DFT results

compound; space group; system; measured; method; remark; result
barium magnesium silver silicide BaMg2AgSi; I4mm; -; -; PET-OMat-S (machine-learned potential); -; volume 25.6 Å³ per atom
SrPb2Te2Se; C2; -; -; PET-OMat-S (machine-learned potential); -; formation energy -0.91 eV per atom
LaAu7Zn5 intermetallic; C2; neutral interstitial O (O_i), 26-atom supercell, elemental reference states; -; DFT (r2SCAN); doubtful; formation energy -2.09 eV
Hf2SiAsTe2; -; neutral Si vacancy (VSi) in a sheet, supercell of 54 atoms; -; DFT (r2SCAN); doubtful; density of states within about 0.4 eV of the Fermi level 0.218 states/eV per atom
ordered Hg0.6Zn0.4Se; Cm; neutral Zn vacancy (VZn) (site 2 of 2), 30-atom supercell, elemental reference states; -; DFT-PBEsol; doubtful; formation energy 2.65 eV
L12 Pd3V; -; -; Pd3V (I4/mmm): shear modulus = 75.5 GPa (ultrasonic sound velocities at 10 MHz); DFT-PBEsol; -; "density of states within about 0.2 eV of the Fermi level 1.157 states/eV per atom; mean Fermi velocity 2.121 10⁵ m/s; spin polarisation near the Fermi level 88.96 %; shear modulus (Hill average) 95.68 GPa; Young's modulus (Hill average) 249.4 GPa; elastic constant C11 294.6 GPa"
m-NbLaO4; -; K-for-La substitution (KLa), 1-in-4 replacement; -; DFT (r2SCAN); -; "net spin moment of the cell 2 μB; largest spin moment on one atom 0.504 μB"
tetragonal YC2; I4/mmm; Si-for-C substitution (SiC), 1-in-16 replacement; -; DFT (LDA); -; density of states within about 0.4 eV of the Fermi level 0.271 states/eV per atom
molybdenum gallium boride Mo3GaB3; Imm2; -; -; DFT (r2SCAN); -; "density 8.111 g/cm³; mean distance to the nearest neighbour 2.158 Å; lattice constant a 3.065 Å; lattice constant b 3.097 Å; lattice constant c 16.82 Å; mean distance from B to its 2 nearest neighbours 1.962 Å"
Ca8AuBi5 intermetallic; I-4; -; -; MACE-MPA-0+D3(BJ) (machine-learned potential); -; formation energy -0.89 eV per atom
PbLi2GeS3Se(010) surface; Cm; 18.4 Å thick film; -; DFT (LDA); -; ionization energy 5.26 eV
titanium tin carbide Ti3SnC; P4/mbm; (100) surface, 11.8 Å thick film; -; hybrid DFT (HSE06); -; density of states within about 0.2 eV of the Fermi level 0.608 states/eV per atom
Y2Pt2Bi intermetallic; P4/mbm; neutral Pt antisite on the Y site (PtY), supercell of 30 atoms; -; rev-vdW-DF2; -; density of states within about 0.4 eV of the Fermi level 0.469 states/eV per atom
Ag4Zn5 intermetallic; I4/mmm; (100) surface, 4.1 Å thick film; -; r²SCAN+SOC; doubtful: it includes the strain energy of another functional's geometry; surface energy 1.07 J/m²
Y2RuNi intermetallic; Fm-3m; -; -; mBEEF; -; density of states within about 0.4 eV of the Fermi level 0.534 states/eV per atom
vanadium selenide VSe; Cmcm; Pt-for-vanadium substitution (Pt_V), 1-in-16 replacement; -; DFT (r2SCAN); doubtful; "lattice constant a 3.848 Å; lattice constant b 6.381 Å; lattice constant c 6.021 Å; mean distance from the doped site to its 6 nearest neighbours 2.671 Å; change in volume per atom 0.161 %"
HfTi5In6 intermetallic; Immm; (001) surface, 19.0 Å thick film; -; MVS; -; work function 4.21 eV
ordered Zn0.5Cd0.5GeO3; R3; -; -; SCAN; -; hole mass (harmonic mean over directions) 1.892 m_e
hafnium silicide Hf8Si; I4/mmm; -; -; PET-OMat-S (machine-learned potential); -; "shear modulus (Hill average) 52.45 GPa; Young's modulus (Hill average) 134.9 GPa; elastic constant C11 171.6 GPa; elastic constant C12 63.85 GPa; elastic constant C13 80.34 GPa; elastic constant C33 152.7 GPa"
Y2Pt4AgAl3; P-4m2; -; -; DFT (r2SCAN); -; density of states within about 0.4 eV of the Fermi level 0.435 states/eV per atom
cubic perovskite MoBaO3; Pm-3m; Na-for-Ba substitution (NaBa), Na doping level: 25%; -; DFT-PBEsol; -; density of states within about 0.4 eV of the Fermi level 0.334 states/eV per atom
iron cobalt boride FeCo2B; -; (010) thin film, t ≈ 10 Å, outermost Co atoms replaced with Pd; -; hybrid DFT (HSE06); -; "density of states within about 0.2 eV of the Fermi level 0.151 states/eV per atom; spin polarisation near the Fermi level 51.18 %; largest spin moment on one atom 3.170 μB"
dolerophanite (Cu2SO5); -; -; ordered moment = 0.86 μB (monoclinic dolerophanite, for Cu, 1.5 K, neutron powder diffraction); DFT (r2SCAN); -; largest spin moment on one atom 0.703 μB
1T-ZrTe2; -; Ti-for-Zr substitution (TiZr), Ti doping level: 11.1%; -; SCAN; -; density of states within about 0.4 eV of the Fermi level 0.285 states/eV per atom
zirconium titanium tin selenide ZrTi2SnSe8; C2/m; -; -; r²SCAN+D3(BJ); -; "lattice constant a 12.86 Å; lattice constant b 7.378 Å; lattice constant c 6.080 Å; density 5.396 g/cm³; mean distance to the nearest neighbour 2.593 Å; β of the conventional cell 90.44 °"
KMg3ZnBi3 intermetallic; R3m; -; -; PET-OMat-S (machine-learned potential); -; volume 32.4 Å³ per atom
palladium gold tin antimonide PdAuSn6Sb2; C2; (100) surface, 5.8 Å thick film; -; DFT (LDA); -; calculated band gap 0.00 eV
Au4Cu intermetallic; I4/mmm; (001) surface, 9.7 Å thick film; -; DFT (r2SCAN); -; density of states within about 0.2 eV of the Fermi level 0.264 states/eV per atom
ordered Cd0.6Zn0.4S; Imm2; neutral Cd interstitial (Cd_i), supercell of 30 atoms; -; r²SCAN+D3(BJ); -; "calculated widest gap near the Fermi level 1.167 eV; calculated gap between filled and empty levels 0.713 eV"
MgCo4Sn6 intermetallic; I-42m; -; -; SevenNet-l3i5 (machine-learned potential); without LO-TO splitting; highest zone-center phonon 221 cm⁻¹
CaMg5Ga2 intermetallic; Immm; (010) surface, 12.6 Å thick film; -; DFT (r2SCAN); -; surface energy 0.76 J/m²
vanadium oxide V2O5; P2_1/c; ultrathin sheet, 1L; -; SevenNet-l3i5+D3(BJ) (machine-learned potential); -; cleavage energy 0.35 J/m²